| Compound | Symmetry | System | Method | Remark | Volume per atom [Å³/atom] | experiment |
|---|---|---|---|---|---|---|
| orthorhombic NiZr2P | Amm2 | - | r2SCAN+rVV10 | - | 16.6 | - |
| trigonal InNi2PdCo | P3m1 | - | GGA-PBEsol | - | 14.3 | - |
| ST12 Ge | - | +1.5% biaxial strain in the (001) plane | SevenNet-0 (machine-learned potential) | - | 21.5 | unstrained Ge (P43212): volume 20.45 Å³/atom (diffraction) |
| MgHgSe2 | I-42d | - | HISS+SOC | - | 27.3 | - |
| tetragonal MnNb2 | I4/mmm | - | r2SCAN+rVV10 | - | 15.5 | - |
| cubic NbGaO4 | F-43m | -0.75% uniaxial strain along [110] | LAK | - | 25.8 | unstrained NbGaO4 (C2): volume 12.59 Å³/atom (diffraction) |
| tetragonal LaIrGe2Sn | I4mm | - | HSE06 | - | 21.5 | - |
| monoclinic Nb5TiN3 | Cm | - | HSE06 | - | 13.0 | - |
| rhombohedral BiLa6Se12 | R-3 | - | r²SCAN | - | 31.4 | - |
| ZrTiSi2 | Pmc21 | - | r²SCAN | - | 16.3 | - |
| ZrPdGe | P63mc | - | GGA-PBEsol | - | 17.3 | - |
| rhombohedral Sc2O3 | R-3 | - | r2SCAN+D3(BJ) | - | 12.2 | Sc2O3 (Ia-3): volume 11.96 Å³/atom (diffraction) |
| In3AlAsSb3 | Pm | - | GGA-PBEsol | - | 31.5 | - |
| tetragonal ordered HgS0.5Se0.5 | I4_1/amd | at 2 GPa | optB88-vdW | - | 21.9 | - |
| Mo3Ag | Cmmm | - | SCAN | - | 15.9 | - |
| TaAu5 | Amm2 | - | r²SCAN | - | 17.3 | - |
| rutile SnO2 | P42/mnm | -0.75% biaxial strain in the (100) plane | PET-MAD-S 1.6 (machine-learned potential) | - | 12.0 | unstrained SnO2 (P42/mnm): volume 11.92 Å³/atom (diffraction) |
| tetragonal PdCo2Ni | P4mm | - | GGA-PBEsol | - | 11.6 | - |
| tetragonal AlRhMo2 | P4/mmm | - | vdW-DF2 | - | 16.0 | - |
| orthorhombic Ge5Sn | Imm2 | - | rev-vdW-DF2 | - | 26.2 | - |
| hexagonal Al3Mn2Hf2 | P6/mmm | - | PET-OMat-S (machine-learned potential) | not the ground state | 16.3 | - |
| hexagonal CoRhTa | P6_3/mmc | - | r²SCAN | - | 13.7 | - |
| monoclinic ordered AgIn0.5Ga0.5SeTe | C2 | - | PET-OMAD-S+D3(BJ) (machine-learned potential) | - | 27.5 | - |
| orthorhombic Mn3CoB2 | Fmm2 | - | GGA-PBEsol | - | 8.5 | - |
| cubic LiAsF6 | Fm-3m | - | PET-MAD-S 1.6 (machine-learned potential) | - | 13.2 | - |
| tetragonal ordered In0.4Ga0.4Al0.2P | I-4m2 | - | r²SCAN | - | 22.3 | - |
| orthorhombic GaTa | Cmcm | - | HSE06 | - | 16.2 | - |
| tetragonal Ga4YSr | I-4m2 | - | SevenNet-0 (machine-learned potential) | - | 23.4 | - |
| orthorhombic CuLaBaS3 | Cmcm | - | GGA-PBEsol | - | 24.1 | - |
| monoclinic InZnPd10 | C2/m | - | MACE-MPA-0 (machine-learned potential) | - | 15.7 | - |
| CsCl-type RuV | - | -1.5% biaxial strain in the (110) plane | r²SCAN | - | 13.1 | unstrained RuV (Pm-3m): volume 13.50 Å³/atom (diffraction) |
| orthorhombic TiBaF6 | Cmme | - | SCAN+rVV10 | - | 13.5 | - |